DFT results

We ran Stillinger-Weber (force field) on Si (C2/m) (+3.6% biaxial strain in the (010) plane, other dimensions held) (remark: without LO-TO splitting) and found that its top zone-centre optical mode is 558 cm⁻¹. Experimentally, unstrained Si (diamond cubic, Fd-3m) has a highest zone-centre phonon of 520.4 cm⁻¹ (Raman spectroscopy).
We ran HSE06 on In₂B₂NAs₃ (Amm2) (remark: doubtful: it relaxed to a cell whose proportions differ from the given one's by over 8%; without LO-TO splitting) and found that its top zone-centre optical mode is 1110 cm⁻¹.
When InScB₂N₄ (P3m1) is calculated with LDA (remark: without LO-TO splitting), the top zone-centre optical mode is 1191 cm⁻¹.
When MnFe₂B₄ (Immm) is calculated with PBEsol (remark: without LO-TO splitting), the top zone-centre optical mode is 928 cm⁻¹.